Calculated properties

[PBEsol] Ga₇P₂As₄Sb (R3m), P = 4 GPa: V/N = 22 Å3/atom
[WC] Al4As3Sb (I-42m): V/N = 24 Å3/atom
[rev-vdW-DF2] Ni₅AlSe₂ (I4/mmm), under biaxial strain of +2.25% in the (001) plane: V/N = 15 Å3/atom
[PET-OMat-S (machine-learned potential)] CaAuGa6 (P4/mmm): V/N = 21 Å3/atom
[r2SCAN] V₅Mn₄Cu (P4/mmm), P = 3 GPa: V/N = 12 Å3/atom
[r2SCAN] Nb₆MoCo₅ (Immm): V/N = 15 Å3/atom
[r2SCAN+D3(BJ)] C₁₆H₁₁N₃ (P1̄), P = 1 GPa: V/N = 9 Å3/atom [measured: C16H11N3 (P-1) at ambient pressure: volume = 9.89 Å³/atom (293 K, diffraction)]
[r2SCAN] BiVF₆ (R3̄): V/N = 15 Å3/atom